## In4AlP3As2 in Cm
PBEsol results
lattice constant a: 7.197 Å
lattice constant b: 4.155 Å
lattice constant c: 17.15 Å

## sodium iodide (NaI) in Fm-3m
PBEsol results
lattice constant a: 6.406 Å
measured: a = 6.46 Å (rock-salt (B1), 298 K)

## wurtzite CdTe, Ga replacing Cd, dopant: Ga, 25%
r2SCAN results
lattice constant a: 4.680 Å
lattice constant c: 7.309 Å
mean distance from the doped site to its 4 nearest neighbours: 2.760 Å
change in volume per atom: -1.796 %

## Cs2SeBr6 in Fm-3m, Ba substituting for Cs, 1 in 8
r2SCAN results
lattice constant a: 10.75 Å
mean distance from the doped site to its 12 nearest neighbours: 3.655 Å
change in volume per atom: -3.572 %

## hafnium rhenium silicide (HfReSi) in P-62m
r2SCAN results
lattice constant a: 6.932 Å
lattice constant c: 3.380 Å
density: 13.91 g/cm³
mean distance to the nearest neighbour: 2.573 Å
shortest distance between two atoms: 2.451 Å
measured: a = 6.924, c = 3.389 Å (X-ray powder diffraction)

## gamma-Ni
LDA results
lattice constant a: 3.426 Å
density: 9.696 g/cm³
mean distance to the nearest neighbour: 2.422 Å
shortest distance between two atoms: 2.422 Å
measured: a = 3.52 Å (fcc, 298 K), density 8.9 g/cm³ (fcc, 298 K)

## NaCl-type LaO
PBEsol results
lattice constant a: 5.098 Å
measured: a = 5.144 Å (powder)

## Zr3STe5 in P3m1
PBE+D3(BJ) results
lattice constant a: 3.834 Å
lattice constant c: 19.32 Å